{"compound": "Sc₂OsAu", "space_group": "P4/mmm", "method": "r2SCAN meta-GGA", "density of states within about 0.2 eV of the Fermi level [states/eV per atom]": 0.425, "mean Fermi velocity [10⁵ m/s]": 6.287, "shear modulus (Hill average) [GPa]": 55.94, "Young's modulus (Hill average) [GPa]": 147.5, "elastic constant C11 [GPa]": 236.2, "elastic constant C12 [GPa]": 87.29}
{"compound": "As₂S₂Se", "space_group": "R3m", "method": "HSE06+D3", "computed smallest direct gap [eV]": 1.244}
{"compound": "GdSc₂ZnN", "space_group": "P4/mmm", "system": "P = 2.5 GPa", "method": "HSE06 hybrid DFT", "net magnetic moment [μB/atom]": 1.46}
{"compound": "ferberite (FeWO4)", "space_group": "P2/c", "system": "+2.25% biaxial strain in the (001) plane", "method": "r2SCAN meta-GGA", "volume [Å³/atom]": 11.3, "observed": "unstrained FeWO4 (P2/c): volume 11.26 Å³/atom (diffraction)"}
{"compound": "ordered In₀.₅Ga₀.₂₅Al₀.₂₅Sb₀.₅As₀.₅", "space_group": "Cm", "system": "+1.6% strain applied along the [001] axis", "method": "GGA-PBEsol", "volume [Å³/atom]": 28.6}
{"compound": "Ag3NbS3Se", "space_group": "R3m", "method": "DFT-LDA", "remark": "doubtful", "mean electron effective mass [m_e]": 0.58}
{"compound": "RbMg₄Sb₃", "space_group": "P4/mmm", "system": "+1% strain applied along the [001] axis", "method": "mTASK", "mean electron effective mass [m_e]": 0.41}
{"compound": "C₃₄H₂₈N₄", "space_group": "C2/m", "system": "P = 6 GPa", "method": "HSE06+D3(BJ)", "computed smallest direct gap [eV]": 1.713}
{"compound": "SnAs₄Se₇", "space_group": "P-3m1", "system": "uniaxially strained by +2.4% along [11-20], zero transverse strain", "method": "HSE06 hybrid DFT", "computed band gap [eV]": 0.37}
{"compound": "Hg₂ZnS₃", "space_group": "P-3m1", "method": "HSE06 hybrid DFT", "density of states within about 0.2 eV of the Fermi level [states/eV per atom]": 0.229}
{"compound": "SrTaO₃", "space_group": "I4/mcm", "method": "HSE06 hybrid DFT", "remark": "doubtful: it includes the strain energy of another functional's geometry", "formation energy [eV/atom]": -2.95}
{"compound": "FeCoSi", "space_group": "Pnma", "system": "-1.2% (010) biaxial strain", "method": "MACE-MPA-0 (machine-learned potential)", "energy relative to the unstrained cell [meV/atom]": 3.382, "mean in-plane stress, positive in tension [GPa]": -4.276}
{"compound": "N (nitrogen)", "space_group": "R-3c", "system": "P = 2 GPa", "method": "evGW0@r2SCAN", "computed band gap [eV]": 13.32, "observed": "N2 (Pa-3): optical gap 8.5 eV (film, 6 K, VUV absorption)"}
{"compound": "Nb4CrMn3", "space_group": "P4/mmm", "method": "rMS-RPBEl", "remark": "doubtful: it includes the strain energy of another functional's geometry", "formation energy [eV/atom]": -0.09}
{"compound": "ordered InAl₀.₅Ga₀.₅Se₃", "space_group": "R3m", "system": "+1.5% strain applied along the [11-20] axis", "method": "PET-MAD-S 1.6+D3(BJ) (machine-learned potential)", "energy relative to the unstrained cell [meV/atom]": 1.344, "uniaxial stress, positive in tension [GPa]": 1.133}
{"compound": "Al4SiC4", "space_group": "P63mc", "system": "at 1.5 GPa", "method": "HSE06 hybrid DFT", "mean electron effective mass [m_e]": 0.32}
{"compound": "PdPt3Se8", "space_group": "R-3", "system": "+0.8% biaxial strain in the (0001) plane", "method": "GGA-PBEsol", "computed band gap [eV]": 0.00}
{"compound": "ScPt₅As", "space_group": "P4/mmm", "method": "WC", "density of states within about 0.2 eV of the Fermi level [states/eV per atom]": 0.231}
{"compound": "HfN (hafnium nitride)", "space_group": "P6₃/mmc", "system": "relaxed from the NiAs structure type", "method": "DFT-LDA", "density of states within about 0.2 eV of the Fermi level [states/eV per atom]": 0.363, "mean Fermi velocity [10⁵ m/s]": 4.989}
{"compound": "K2ZnSe2", "space_group": "Ibam", "system": "on the lattice of K2MnSe2", "method": "r2SCAN meta-GGA", "computed smallest direct gap [eV]": 2.645, "observed": "unstrained K2ZnSe2 (Ibam): band gap 3.4 eV (powder, diffuse reflectance)"}
{"compound": "FeIn₄", "space_group": "Im-3m", "method": "PBEsol+SOC", "net magnetic moment [μB/atom]": 0.36}
{"compound": "In₂GaBP₄", "space_group": "I-42m", "method": "GGA-PBEsol", "shear modulus (Hill average) [GPa]": 47.87, "Young's modulus (Hill average) [GPa]": 121.3, "elastic constant C11 [GPa]": 126.7, "elastic constant C12 [GPa]": 62.46, "elastic constant C13 [GPa]": 65.60}
{"compound": "CaRuO₄", "space_group": "I4₁/amd", "method": "r2SCANh", "onset of strong absorption (10 per μm) [eV]": 2.357, "reflectance at 589 nm [%]": 17.70, "refractive index at 589 nm": 2.453, "extinction coefficient at 589 nm": 0.004, "refractive index at 193 nm": 2.223, "extinction coefficient at 193 nm": 1.296}
{"compound": "Nb₂TaMo₆", "space_group": "C2/m", "system": "-3% strain applied along the [100] axis", "method": "GGA-PBEsol", "density of states within about 0.2 eV of the Fermi level [states/eV per atom]": 0.508, "energy relative to the unstrained cell [meV/atom]": 12.85, "uniaxial stress, positive in tension [GPa]": -8.524}